Calculated properties

formula  symmetry  case  expt.  method  calculated band gap [eV]
ZnPb₃S₄  Amm2, No. 38  -  -  GW (G0W0 from PBE)  1.1
Cd₂Ca₃  P3̄m1, No. 164  -  -  HSE06  0.0
ZnCu₂Mg₃Si₂  P3m1, No. 156  -  -  PBEsol  0.0
GaZr₅  P4/mmm, No. 123  -  -  WC  0.0
ZnAl2Te4  P-42m  -  -  LDA  1.4
rock salt hafnium carbide  Fm3̄m, No. 225  +3% biaxial strain in the (111) plane  -  GW (G0W0 from PBE)  0.0
tin monoxide  Pmn2₁, No. 31  -2% biaxial strain in the (001) plane  unstrained SnO (P4/nmm): band gap = 0.7 eV  mBEEF  1.6
AgK₃Rb₂O₂Te  Pmm2, No. 25  -  -  HSE06  2.6
AuLiH₂  R3̄m, No. 166  -1.5% uniaxial strain along [0001]  -  PBEsol  0.0
lutetium oxyorthosilicate  I4₁/amd, No. 141  -  Lu2SiO5 (C2/c): optical gap = 6.6 eV (8 K)  mBJ  5.1
MgCdS2  P-4m2  -  -  GLLB-SC  3.7
Ca₅SrP₃At₃  Cm, No. 8  at 4.5 GPa  -  PBEsol  1.3